Ca1 O5 Si2 (space group #2) by an estimate of Eu²⁺'s light (r²SCAN+U ΔSCF and a learned potential's force constants, scaled to measurement) → estimated energy of Eu²⁺'s 5d-4f emission 2.60 eV
K5 O10 P3 (space group #15) by DD-r²SCANH → calculated band gap 9.16 eV
B1 P1 Si2 (space group #122) by GW (G₀W₀@r²SCAN) → calculated band gap 1.07 eV
Gd8 Nb7 O32 V1 (space group #5) by HSE06 → calculated band gap 4.58 eV
Zn2TiO4 (space group P4322), interstitial Cl by r²SCAN, against HSE06's band edges → defect's donor level, below the conduction-band bottom 2.07 eV, defect's deepest level, from the nearer band edge 2.07 eV, defect's acceptor level, above the valence-band top 2.09 eV
AlAsO3 (space group R-3) by G₀W₀@r²SCAN (with r²SCAN's spin-orbit coupling added) → calculated least direct gap by G0W0 with spin-orbit coupling 6.91 eV, calculated excess of the least direct gap over the band gap by G0W0 with spin-orbit coupling 0.45 eV
S4 Se1 Zn5 (space group #160), neutral zinc vacancy, at the Zn-rich extreme by r²SCAN+rVV10 → formation energy 3.33 eV
Ga2SbP (space group I-42d) by G₀W₀@r²SCAN (with r²SCAN's spin-orbit coupling added) → calculated least direct gap by G0W0 with spin-orbit coupling 1.54 eV, calculated excess of the least direct gap over the band gap by G0W0 with spin-orbit coupling 0.00 eV
Ca2 O5 W1 (space group #62) by r²SCAN+rVV10 → volume 12.4 Å³ per atom
defect chalcopyrite ZnGa$_2$Te$_4$ (space group #82) by r²SCAN → bulk modulus 34 GPa [observed: ZnGa2Te4 (alloy, I-42m): bulk modulus 39.8 GPa (295 K, diamond-anvil X-ray diffraction to 12.1 GPa)]
Co4 Ga3 Zr1 (space group #166) by r²SCAN → elongation of the equilibrium shape 1, flatness of the equilibrium shape 1.06, mean surface energy of the equilibrium shape 1.693 J/m², formation energy of a 5 nm particle -0.090 eV per atom
Nb3 Ru4 Zn1(113) surface (space group #123) by r²SCAN → work function 4.17 eV
orthoenstatite MgSiO$_3$ by r²SCAN → electronic permittivity by r2SCAN 2.73 [observed: electronic permittivity 2.69 (along b, 60 K, polarised infrared reflectance)]
Pt1 S1 (space group #84) by r²SCAN+rVV10 → volume 17.0 Å³ per atom [observed: Pt1 S1 (P42/mmc): volume 18.36 Å³/atom (diffraction)]
Ba1 Co1 Si2(001) surface (space group #59), without spin polarization by r²SCAN → work function 1.53 eV
CsCl-type GdRh by r²SCAN → density 10.55 g/cm³, energy above competing phases -44 meV/atom, cohesive energy 5.51 eV/atom, states at Fermi level 0.40 per eV per atom
Ag2 Ge1 Hg1 S4 (space group #7) by an optimally tuned hybrid (PBE-based, with a spin-orbit correction) → calculated excess of the least direct gap over the band gap, by the optimally tuned hybrid 0.00 eV
Al2 Mg1 Te4(110) surface (space group #82) by r²SCAN → surface energy 0.46 J/m²
α-NaFeO2-type SrHfN$_2$ by HSE06 → calculated least direct gap 1.85 eV, calculated band gap with spin-orbit coupling 1.13 eV
Cu2 Sb2 Sr1(100) surface (space group #129) by r²SCAN+rVV10 → surface energy 0.81 J/m²
La3 Mg3 Ru2 (space group #123) by r²SCAN+rVV10 → net magnetic moment 0.00 μB per atom
Cs2 Ni1 Ta1 Te4(10$\bar{2}$) surface (space group #15) by r²SCAN+rVV10 → surface energy 0.24 J/m²
O10 Sn2 Ti3 (space group #35) by r²SCAN+rVV10 → density 5.44 g/cm³, energy above competing phases 32 meV/atom, cohesive energy 6.12 eV/atom
Cd1 N1 Sc3 (space group #221) by r²SCAN → density 4.91 g/cm³, energy above competing phases -99 meV/atom, cohesive energy 4.71 eV/atom, states at Fermi level 0.16 per eV per atom
B2 Co1 Fe1(102) surface (space group #26) by the study of adsorption in BEEF-vdW (on RPBE's structures) → spread of the adsorption energy of O over BEEF-vdW's ensemble 0.21 eV
Al4 Nb11 (space group #10) by r²SCAN → formation energy -0.25 eV per atom
Co2 Cu1 Ni4 (space group #166) by r²SCAN → mean energy of a set of vacancies 1.55 eV
Ru2 Si2 Tm1 (space group #139) by r²SCAN → shear modulus 85 GPa, Young's modulus 219 GPa
Hf2Cu2Ga3 (space group Cmcm), (112) surface by r²SCAN → adsorption energy of whole H2O in r2SCAN -1.12 eV
Al4 Cd1 S1 Sb4 (space group #82) by HSE06 → net magnetic moment 0.00 μB per atom
Mg3 O4 Zn1 (space group #8), aluminum interstitial by a hydrogen-like model (on r²SCAN's band mass) (remark: a hydrogen-like estimate) → defect's donor level by DD-RSH-CAM, below the conduction-band bottom 0.11 eV
Zr6C3O2 (space group C2/m), interstitial N by r²SCAN → volume that one added N atom takes up 0.6 Å³, change of the cell's net moment with one N atom added 0.00 μB